Computed values

Ca2Co3Au [R-3m], +2% biaxial strain in the (10-10) plane / DFT-HSE06 / computed Eg: 0.0 eV
CdInAlSe3Te [No. 1], +3.6% uniaxial strain along [100] / vdW-DF3-opt2 / computed Eg: 1.1 eV
Hf2SnS2Se4 [No. 156], +1% uniaxial strain along [11-20] / DD-r2SCANH+SOC / computed Eg: 1.1 eV
In2Al4N5P [No. 156], on the lattice of Ga2Al4N5P / DFT-HSE06 / computed Eg: 0.0 eV
CaNbNO2 [No. 99] / DFT-PBEsol / computed Eg: 1.6 eV [experimental value: CaNbNO2 (alloy, Pnma): band gap 2.0 eV]
Ba3HfZr2O9 [No. 164] / DFT-r2SCAN / computed Eg: 3.9 eV
Rb2HgBi [No. 63] / DFT-HSE06 / computed Eg: 0.0 eV
C15 TaV2 [No. 227], -0.8% biaxial strain in the (111) plane / DFT-PBEsol / computed Eg: 0.0 eV [experimental value: unstrained TaV2 (C-15, Fd-3m): band gap 0 eV (a metal, no gap)]
InGa3AlAs2Sb3 [Cm], at 6 GPa / DFT-HSE06 / computed Eg: 1.1 eV
chalcopyrite ZnSiAs2 [No. 122] / HISS / computed Eg: 2.0 eV [experimental value: band gap 1.74 eV (chalcopyrite, 298 K, pseudodirect)]
Si2Te [No. 63], at 2 GPa / SCAN+rVV10 / computed Eg: 0.0 eV
Ti2SiGe [No. 47] / DFT-r2SCAN / computed Eg: 0.0 eV
ScAlSe2O6F2 [No. 6] / vdW-DF-cx / computed Eg: 3.7 eV
SiP [No. 164], -1% biaxial strain in the (0001) plane / revM06 / computed Eg: 2.3 eV [experimental value: unstrained SiP (Cmc21): band gap 1.71 eV]
Hf2TiN [No. 65] / PBEsol+DMFT / computed Eg: 0.0 eV
LiCd2InS4 [No. 121] / SCAN / computed Eg: 2.1 eV
Rb3ClBr2 [No. 71] / HSE12 / computed Eg: 5.9 eV
MgZnO2 [No. 187], +2% biaxial strain in the (10-10) plane / DFT-HSE06 / computed Eg: 2.8 eV [experimental value: Mg0.5Zn0.5O (alloy): band gap 4.5 eV (film)]
CuSiS3 [No. 12] / DFT-HSE06 (remark: doubtful) / computed Eg: 1.0 eV
anti-Ruddlesden-Popper Ba4Bi2O / r2SCAN+rVV10 / computed Eg: 0.8 eV
PtNiAl2 [Cm] / HSEsol / computed Eg: 0.0 eV
Sr2LaFeRu2O9 [No. 164] / DFT-HSE06 / computed Eg: 0.0 eV
Al5BN6 [No. 157], +2% uniaxial strain along [0001] / DFT-PBEsol / computed Eg: 4.4 eV
Ti2AgPtGa2 [No. 187] / DFT-PBEsol / computed Eg: 0.0 eV
Tl2O [No. 164] / TASK / computed Eg: 1.4 eV
LuBiO4 [No. 15] / AM05 / computed Eg: 0.8 eV
KNa2CuO2 [No. 139] / WC / computed Eg: 1.6 eV
Na2CdCl2Br2 [No. 139] / DFT-PBEsol / computed Eg: 2.6 eV
SrGe2I6 [C2/m] / DFT-HSE06 / computed Eg: 2.9 eV
K2La2SSe3 [No. 156] / evGW0@r2SCAN / computed Eg: 3.7 eV
CsSnI3 [No. 140] / PBEsol0 / computed Eg: 1.3 eV
BaPtBiO6 [No. 149], +0.5% uniaxial strain along [11-20] / DFT-HSE06 / computed Eg: 0.0 eV